DFT results

At the MACE-MPA-0 (machine-learned potential) level, VTiTaO₆ (P4₂nm) shows a GH of 88.59 GPa, a Young's modulus (Voigt–Reuss–Hill average) of 231.4 GPa, an elastic stiffness coefficient c11 of 253.6 GPa, an elastic stiffness coefficient c12 of 165.1 GPa, an elastic stiffness coefficient c13 of 145.9 GPa and an elastic stiffness coefficient c33 of 391.3 GPa.
According to optPBE-vdW, HgPb₃Se₃Te (R3m) (at 8 GPa) (remark: doubtful: the gap is so narrow that the bands may be crossed or inverted) has a computed bandgap of 0.05 eV.
At the DFT-r2SCAN level, La₂YO₃ (P3̄m1) (+1.2% biaxial strain in the (0001) plane) shows a lattice strain Δd/d0 of the (0001) planes of -1.388 %.
According to DFT-r2SCAN, V₂PtSi₂ (Immm) has an enthalpy of formation of -0.51 eV atom⁻¹.
At the r2SCAN+rVV10 level, MnB₂ (P6₃/mmc) (on the lattice of WB2) shows a total magnetic moment per atom of 0.93 μ_B/atom. Measurements on unstrained MnB2 (P6/mmm) find a saturation moment per atom of 0.19 μB (per Mn atom, corrected for Mn3B4 impurity).
At the r2SCAN+D3(BJ) level, trigonal Se (P3₁21) (at 2 GPa) shows an average volume per atom of 24.4 Å³ per atom. As measured, Se (P3221) at ambient pressure has a volume of 27.10 Å³/atom (diffraction).
At the PET-OMat-S (machine-learned potential) level, Ca₂CoPtN (P4/mmm) shows an elastic stiffness coefficient c44 of 32.97 GPa, a Poisson's ratio νH in the Hill approximation of 0.287, a longitudinal wave speed cL in a polycrystal of 4.734 km s⁻¹, a polycrystalline shear wave velocity of 2.587 km s⁻¹ and a Debye temperature from elastic constants of 330.4 K.
At the LC-ωPBE level, Ba₂TlTaO₆ (Fm3̄m) shows a computed min. direct gap of 9.840 eV.
According to DFT-PBEsol, Ag₂CdGeS₂Te₂ (Fmm2) has an average volume per atom of 26.4 Å³ per atom.
According to AM05, hexagonal MnCoGe (P6₃/mmc) (+1.6% biaxial strain in the (10-10) plane) has a density of electronic states g(E) within roughly 0.2 eV on either side of the Fermi level of 0.873 states/eV per atom, a near-EF spin polarization of -32.65 % and a maximum spin magnetic moment on a single atom of 2.995 μB. Experimentally, MnCoGe (hexagonal Ni2In-type, P63/mmc) has an ordered moment of 2.4 μB (for Mn, NMR).
According to DFT (LDA), half-Heusler LiAlSn (F4̄3m) has an average volume per atom of 21.0 Å³ per atom.
At the SevenNet-0+D3(BJ) (machine-learned potential) level, Au₂Bi₂O₂SSe (P4mm) shows an average volume per atom of 18.1 Å³ per atom.
At the DFT-r2SCAN level, Sc₂O₂Se (P3̄m1) shows a direction-averaged hole mass mh (harmonic mean) of 0.498 m_0, a GH of 76.64 GPa, a Young's modulus (Voigt–Reuss–Hill average) of 193.8 GPa, an elastic stiffness coefficient c11 of 225.9 GPa and an elastic stiffness coefficient c12 of 91.65 GPa.
According to DFT-PBEsol, WAlO₄ (Cmmm) (-1% biaxial strain in the (001) plane) has a lowest zone-center optical phonon frequency (negative if imaginary) of 137.0 cm⁻¹.
According to SOGGA, SnSi₆C (Pm) (remark: doubtful) has a lowest zone-center optical phonon frequency (negative if imaginary) of 41.01 cm⁻¹.
According to DFT-r2SCAN, Cu₂MgSiSeTe₃ (Cm) has a computed bandgap of 1.03 eV.
According to DFT-r2SCAN, Ba₂Sc₂Ag₂S₄TeSe (Amm2) has a density of 5.000 g/cm^3, a mean nearest-neighbour (NN) spacing of 2.674 angstrom, a cell length a of 10.51 angstrom, a b-axis lattice constant of 4.067 angstrom, a unit-cell edge length c of 14.22 angstrom and a Se–neighbour distance averaged over the 4 closest atoms of 2.705 angstrom.
At the DFT-PBEsol level, Ca3PF3 (P21/m) shows an average volume per atom of 20.2 Å³ per atom.
At the DFT-PBEsol level, Nb4CuIn (I422) shows an average volume per atom of 17.4 Å³ per atom.
According to DFT-r2SCAN, Mg₂Cd₃Se₂S₃ (Cm) has an εs of 8.1.
According to DFT-r2SCAN, Zn₂SnSiAs₃P (P1) has an average volume per atom of 22.6 Å³ per atom.
At the DFT-HSE06 level, FeNiAl₂ (P4/mmm) (remark: without LO-TO splitting) shows an ω_max(Γ) of 428 cm⁻¹.
According to DFT (LDA), Nb3C2 (P-3m1) has a density of electronic states g(E) within roughly 0.2 eV on either side of the Fermi level of 0.548 states/eV per atom.
At the DFT-PBEsol level, Nb₅VC₆ (P3̄m1) shows an incompressibility of 319 GPa.